Calculated properties

| Crystal | Symmetry | System | Theory | Remark | Top optical phonon [cm-1] | lab value |
|---|---|---|---|---|---|---|
| manganese diboride | P6/mmm, No. 191 | under biaxial strain of -3.6% in the (11-20) plane | GGA-PBE | not the ground state; without LO-TO splitting | 959 | - |
| Sc3InN4 | P4/mmm, No. 123 | - | PET-MAD-S 1.6 (machine-learned potential) | without LO-TO splitting | 625 | - |
| w-BN | P63mc | +1% biaxial strain in the (10-10) plane | GGA-PBE | without LO-TO splitting | 1097 | unstrained BN (hexagonal, AA' stacking, P63/mmc): highest zone-centre phonon = 1366 cm⁻¹ (Raman spectroscopy) |
| RuAl2 | I4/mmm, No. 139 | pressure: 4 GPa | GGA-PBE | without LO-TO splitting | 448 | - |
| AuCuI2 | R3m, No. 160 | - | PET-OMat-S (machine-learned potential) | without LO-TO splitting | 138 | - |
| Fe2SnSi | P-6m2 | - | MACE-MPA-0 (machine-learned potential) | without LO-TO splitting | 272 | - |
| GaAl7P8 | Pm, No. 6 | uniaxial strain ∥ [010]: -1% | r²SCAN | without LO-TO splitting | 443 | - |
| In2GaN3 | P-3m1, No. 164 | under biaxial strain of +1.5% in the (10-10) plane | LDA | without LO-TO splitting | 561 | - |
| hcp Sc | P63/mmc | - | r²SCAN | without LO-TO splitting | 236 | highest zone-centre phonon = 230.5 cm⁻¹ (inelastic neutron scattering) |
| InAlPBi | R3m, No. 160 | - | MACE-MPA-0 (machine-learned potential) | without LO-TO splitting | 384 | - |
| InAlO3 | R3c, No. 161 | - | SevenNet-0 (machine-learned potential) | without LO-TO splitting | 649 | - |
| 2H-SnS2 | P-3m1 | +2% uniaxial strain along [1-100], other dimensions held | PBE+D3(BJ) | without LO-TO splitting | 328 | unstrained SnS2 (P-3m1): highest zone-centre phonon = 339 cm⁻¹ (single crystal, room-temperature far-infrared reflectivity) |